Computed values

* 3C-SiC (space group F-43m): Vashishta (force field) cell volume per atom 10 Å³ per atom; vs expt.: volume = 10.35 Å³/atom (diffraction)
* Mo$_6$IrPt (space group P4/mmm): PET-MAD-S 1.6 (machine-learned potential) min. optical phonon freq. at Γ (imag. as negative) 89.61 1/cm
* Zr$_2$Si (space group I4/mcm): HISS (remark: without LO-TO splitting) highest optical phonon frequency at Γ 348 1/cm
* CdHgZn$_2$S$_4$ (space group P3m1): LDA hole conductivity effective mass (directional harmonic mean) 0.233 m0
* Pt$_2$CuAl$_3$ (space group P$\bar{3}$m1): r²SCAN-L cell volume per atom 14 Å³ per atom
* KNa2Sb (space group Fm-3m): HSE06 calculated min. direct gap 1.392 eV; vs expt.: band gap = 1.0 eV (cubic, AlCu2Mn type, p-type)
* CaCdAl$_8$O$_{14}$ (space group C2), under uniaxial strain of +0.75% in the [010] direction: vdW-DF3-opt2 cell volume per atom 13 Å³ per atom
* Li$_3$LaAs$_2$ (space group P$\bar{3}$m1): HSE06 calculated bandgap energy 0.8 eV
* BaLa2SnO6 (space group R3), +1.5% uniaxial strain along [0001]: RS-DDH calculated min. direct gap 5.729 eV
* In$_2$BP$_3$ (space group I$\bar{4}$m2): PET-OMAD-S (machine-learned potential) E$_f$ 0.0 eV per atom
* Rb2PbCd2Te4 (space group C2/m), on the lattice of Rb2PbCd2Se4: GGA-PBEsol (remark: without LO-TO splitting) highest optical phonon frequency at Γ 178 1/cm
* antiperovskite Lu$_3$AlC: HSE06 cell volume per atom 21 Å³ per atom
* K$_2$MnI$_5$Br (space group I4mm), using the Rb$_2$MnI$_5$Br cell parameters: r²SCAN (remark: without LO-TO splitting) highest optical phonon frequency at Γ 239 1/cm
* NaLiCd$_2$I$_6$ (space group Cm): GGA-PBEsol (remark: doubtful) hole conductivity effective mass (directional harmonic mean) 0.632 m0
* TiPd$_6$In (space group P4/mmm): PET-OMat-S (machine-learned potential) (remark: without LO-TO splitting) highest optical phonon frequency at Γ 209 1/cm
* Sr$_6$Al$_4$AsP$_7$ (space group P1): r²SCAN electron effective mass m* 0.72 m0
* MgCd₂AsClI₂ (space group No. 6): AM05 cell volume per atom 35 Å³ per atom
* RbNbO3 (space group R3m): r²SCAN min. optical phonon freq. at Γ (imag. as negative) 164.5 1/cm, orientationally averaged electronic relative permittivity ε$_r$,∞ 4.678, directionally averaged long-wavelength refractive index 2.163, linear birefringence (e-ray index minus o-ray index) -0.135
* RbNa$_2$P (space group Pmmn): HSE06 E$_f$ -0.3 eV per atom
* ScRhAu2 (space group I4/mmm): r²SCAN ρ 13.52 g/cm³, mean nearest-neighbour distance 2.772 angstrom, lattice constant a 3.920 angstrom, c-axis lattice parameter 8.662 angstrom, mean Au-site bond distance (CN = 12) 2.871 angstrom
* MgAgCl$_3$ (space group R$\bar{3}$): PET-OMAD-S+D3(BJ) (machine-learned potential) min. optical phonon freq. at Γ (imag. as negative) 33.85 1/cm
* RuB (space group P$\bar{6}$m2): MN15-L calculated bandgap energy 0.0 eV
* CaZn$_2$PBr$_3$ (space group Pm): GGA-PBEsol E$_f$ -1.0 eV per atom
* InZnF$_3$ (space group Pm$\bar{3}$m): DD-r²SCANH calculated bandgap energy 4.6 eV
* W$_3$Si$_4$ (space group I4/mmm): rSCAN D(E) averaged from about 0.2 eV below to about 0.2 eV above E$_F$ 0.176 states/eV per atom
* Zr3Ti3Zn2Si (space group P-62m): GGA-PBEsol (remark: doubtful) basal-plane ρ$_e$-ph at room temperature 226.7 uOhm cm, phonon-induced electrical resistivity in the c direction at room temperature 69.55 uOhm cm, λ$_e$-ph 0.625, conduction-electron mean free path at room temperature 1.140 nm
* In$_2$BiTe (space group R$\bar{3}$m): LDA K$_0$ 53 GPa
* Zr$_6$GaSb (space group Pm$\bar{3}$), using the Ta$_6$GaSb cell parameters: LDA D(E) averaged from about 0.2 eV below to about 0.2 eV above E$_F$ 1.211 states/eV per atom
* Zn$_2$SSe (space group P3m1), under uniaxial strain of +0.75% in the [0001] direction: MACE-MPA-0 (machine-learned potential) cell volume per atom 22 Å³ per atom
* KNbF$_6$ (space group Fm$\bar{3}$m): AM05 cell volume per atom 24 Å³ per atom; vs expt.: KNbF6 (P-4c2): volume = 16.85 Å³/atom (diffraction)
* Y$_4$PAsBi$_2$ (space group P2/m): HSE06 D(E) averaged from about 0.2 eV below to about 0.2 eV above E$_F$ 0.107 states/eV per atom
* Nb$_2$IrRh (space group P4/mmm): MS2 calculated bandgap energy 0.0 eV